DFT results

formula, symmetry, case, functional, result, observed
B₆Y, Pm3̄m, -, optB88-vdW, bulk modulus 172 GPa, "bulk modulus 165.9 GPa (cubic CaB6-type, 300 K, synchrotron X-ray diffraction in diamond anvil cell)"
Cu₂Sn₂Th, P4/nmm, +2% equibiaxial strain in (001), r2SCAN, energy relative to the unstrained structure 4.771 meV per atom; mean in-plane normal stress in the tension-positive convention 1.930 GPa, -